DFT results

* ordered Ta0.5Nb0.5C (C2/m), R-3m-ordered: r2SCAN+SOC electronic DOS in a window of about ±0.4 eV centered on the Fermi energy 0.309 states/eV per atom
* Pb2S2SnTe (I4mm): GGA-PBE cell volume per atom 30.7 Å3/atom
* FeNiPt (P3m1): GGA-PBEsol electronic DOS in a window of about ±0.2 eV centered on the Fermi energy 0.872 states/eV per atom, average electron speed at the Fermi level 3.979 10⁵ m/s, spin polarisation in the vicinity of the Fermi level -57.97 %, max. atomic spin moment m_s 2.771 Bohr magnetons
* ordered Hf0.75Zr0.25O2 (Cmmm): GGA-PBE calculated VBM–CBM gap 3.67 eV
* ordered In0.625Al0.375P0.875As0.125 (Cm), -3% (001) biaxial strain: GGA-PBEsol calculated VBM–CBM gap 1.17 eV
* rock-salt HgTe (Fm-3m): LDA S-wave velocity of the polycrystalline material 1.548 km s⁻¹, Debye temperature from elastic constants 174.1 K; vs measured: HgTe (F-43m): Debye temperature 141 K (from elastic constants, from ultrasonic elastic constants)
* Au2BiScO4 (P-3m1): r²SCAN (remark: doubtful) c-axis length 12.46 Å
* AlNb (P4/mmm), lattice parameters set to AlMn values: r²SCAN electronic DOS in a window of about ±0.2 eV centered on the Fermi energy 0.503 states/eV per atom
* YNb3C3 (P-6m2), +1.5% biaxial strain in the (0001) plane: GGA-PBE lattice parameter a 3.528 Å, c-axis length 10.67 Å, volumetric mass density 5.830 g cm⁻³, mean NN distance 2.148 Å, minimum first-shell coordination distance d_min of Nb 2.037 Å, longest Nb bond length in the first coordination shell 2.287 Å
* MoSSe, atomically thin sheet, +1.5% in-plane uniaxial strain perpendicular to the shortest lattice vector: HSE06@PBE (remark: doubtful) EA 3.94 eV
* ordered PbS0.25Se0.25Te0.5 (Pmm2), under biaxial strain of +1.6% in the (001) plane, other dimensions fixed: GGA-PBEsol orientationally averaged effective hole mass (harmonic average) 0.111 m0
* BaCl2 (Pnma): GGA-PBEsol (remark: without LO-TO splitting) ω_max(Γ) 205 1/cm